First-principles data

Crystal	Symmetry	System	Theory	Remark	Result	lab value
Hf2InAl	I-4m2	-	rev-vdW-DF2	-	density of states within about 0.2 eV of the Fermi level 0.413 states/eV per atom; mean Fermi velocity 3.606 10⁵ m/s	-
monoclinic wolframite-type copper(II) tungstate	-	(010) plane strained biaxially by +1%	r²SCAN	not the ground state	lowest optical phonon at the zone centre (negative if imaginary) 91.60 cm⁻¹	-
ordered Sn2.5Si0.5N4	Pm, #6	-	r²SCAN	-	electron effective mass 0.17 m_e	-
Zr3TiP2Te4	Pm, #6	-	r²SCAN+D3(BJ)	without LO-TO splitting	highest zone-center phonon 371 cm-1	-
MnGaGe	P4/nmm, #129	under +0.75% shear between [110] and [001]	GGA-PBEsol	-	magnetic moment 0.6 μB/atom	unstrained MnGaGe (Cu2Sb type, P4/nmm): saturation moment per atom 0.553 μB
Fr2SeS2	Cmc21, #36	-	PET-MAD-S 1.6+D3(BJ) (machine-learned potential)	-	bulk modulus 12 GPa	-
LaYGaGe	C2, #5	-	r²SCAN	-	lattice constant a 4.453 Å; lattice constant b 11.21 Å; lattice constant c 4.083 Å; density 6.035 g/cm³; mean distance to the nearest neighbour 2.870 Å; mean distance from Ga to its 2 nearest neighbours 2.634 Å	-
Ruddlesden-Popper Sr2TiO4	I4/mmm	+0.5% biaxial strain in the (110) plane	r²SCAN	-	lowest optical phonon at the zone centre (negative if imaginary) 113.5 cm⁻¹; mean lattice thermal conductivity at 300 K 6.163 W/(m K); lattice thermal conductivity across the c axis at 300 K 6.799 W/(m K); lattice thermal conductivity along the c axis at 300 K 4.891 W/(m K); mean lattice thermal conductivity at 300 K with a single isotope of each element 6.186 W/(m K)	Sr2TiO4 (I4/mmm): thermal conductivity 2.9 W/(m K) (film, 200 nm, along c, 295 K, time-domain thermoreflectance)
TaTi3C4	Cmmm	-	LAK	-	volume 11 Å³/atom	-
Ba3As2P4N8O6	P-1, #2	uniaxial strain ε = -1.2% along [001]	r²SCAN	-	volume 14 Å³/atom	-
HfAgZn4	P4/mmm	-	SCAN	-	density of states within about 0.2 eV of the Fermi level 0.329 states/eV per atom	-
Ba3MgO	Pm-3m, #221	(001) plane strained biaxially by -2%	r²SCAN	-	lowest optical phonon at the zone centre (negative if imaginary) -66.34 cm⁻¹	-
V4SiS8	F-43m, #216	same cell size and shape as V4SiSe8	r²SCAN	-	magnetic moment 0.3 μB/atom	-
BaCaAg2Te2F2	P4mm, #99	P = 1 GPa	WC	-	calculated band gap 1.1 eV	-
hafnium triselenide	P21/m, #11	under +1.5% shear between [100] and [010]	r²SCAN+D3(BJ)	without LO-TO splitting	highest zone-center phonon 294 cm-1	unstrained HfSe3 (P21/m): highest zone-centre phonon 296 cm⁻¹ (298 K, Ag mode, Raman)
ScAl4Sb3P2	P1, #1	-	GGA-PBEsol	-	mean distance from Sb to its 4 nearest neighbours 2.699 Å	-
Mn2CoSn	F-43m, #216	uniaxial strain ε = +2.4% along [111]	GGA-PBEsol	doubtful	volume 13 Å³/atom	-
Rh2In3	P-3m1, #164	uniaxial strain ε = -2.4% along [0001]	HSE	-	density of states within about 0.2 eV of the Fermi level 0.534 states/eV per atom; energy relative to the unstrained cell 6.859 meV/atom; uniaxial stress, positive in tension -4.685 GPa	-
RuCoAl2	Cmmm, #65	-	GGA-PBEsol	-	formation energy -0.6 eV/atom	-
stannite Cu2HgSnS4	-	(001) plane strained biaxially by -1.5%	r²SCAN	-	strain normal to the (001) plane 2.034 %	-
SnSiGe2	Fmm2	+4.5% biaxial strain in the (010) plane	GGA-PBEsol	-	density of states within about 0.2 eV of the Fermi level 0.108 states/eV per atom; energy relative to the unstrained cell 29.49 meV/atom; mean in-plane stress, positive in tension 3.836 GPa	-
full-Heusler YPd2Sn	-	P = 5 GPa	GGA-PBEsol	-	density of states within about 0.2 eV of the Fermi level 0.505 states/eV per atom; mean Fermi velocity 5.053 10⁵ m/s; Drude plasma energy (mean over directions) 4.355 eV; resistivity times mean free path, ρλ (mean over directions) 14.45 10⁻¹⁶ Ω m²	-
ScCu4Cd	F-43m, #216	same cell size and shape as ScCu4In	r²SCAN	-	calculated band gap 0.0 eV	-
Cu4AlGaS6	Cm, #8	(001)-plane biaxial strain: +2.4%, cell clamped out of plane	GGA-PBEsol	without LO-TO splitting	highest zone-center phonon 407 cm-1	-
SrHgIn2Ge	I4mm	-2.4% biaxial strain in the (110) plane	PET-MAD-S 1.6 (machine-learned potential)	-	energy relative to the unstrained cell 6.765 meV/atom; mean in-plane stress, positive in tension -1.742 GPa	-
orthorhombic nickel germanide	-	-	vdW-DF2	-	calculated band gap 0.0 eV	-
Ta4CuAg3Al4	P2/m, #10	-	MACE-MPA-0 (machine-learned potential)	-	volume 16 Å³/atom	-
RuB	P-6m2	+1.2% biaxial strain in the (11-20) plane	HSE	-	lowest optical phonon at the zone centre (negative if imaginary) 520.8 cm⁻¹	-
Ag3HfF7	Cm, #8	-	SevenNet-0 (machine-learned potential)	-	volume 16 Å³/atom	-
Ag2CoAl3	P4/mmm	-	r²SCAN+rVV10	-	density of states within about 0.2 eV of the Fermi level 0.194 states/eV per atom; spin polarisation near the Fermi level -10.62 %; largest spin moment on one atom 0.944 μB	-
Ti2RuZn	P4/mmm, #123	-	AM05	-	volume 14 Å³/atom	-
LaAuAs	P63/mmc, #194	-	PET-MAD-S 1.6 (machine-learned potential)	without LO-TO splitting	highest zone-center phonon 154 cm-1	-